Calculated properties

We ran DFT-PBE on tetragonal LaOH in P4/nmm and found that its lattice constant a is 8.083 Å and its lattice constant c is 5.717 Å. Experimentally, it has a = 8.076, c = 5.726 Å (synchrotron X-ray powder diffraction). When tantalum substituting for niobium (Ta(Nb)) in orthorhombic TiNbGe4 in F222 (25% Ta) is calculated with DFT-r2SCAN, the lattice constant a is 5.022 Å, the lattice constant b is 8.680 Å, the lattice constant c is 8.806 Å, the mean distance from the doped site to its 10 nearest neighbours is 2.800 Å and the change in volume per atom is 0.023 %. When Br substituting for Te (next to 2 Na and 4 Sc) in NaLiSc2Te4 in P4/mmm (6.25% Br) is calculated with DFT-PBE, the lattice constant a is 6.043 Å, the lattice constant c is 5.819 Å, the mean distance from the doped site to its 6 nearest neighbours is 3.035 Å and the change in volume per atom is -0.257 %. When Cd5HgSe5Te in P3m1 is calculated with DFT-PBEsol, the lattice constant a is 4.360 Å and the lattice constant c is 21.40 Å.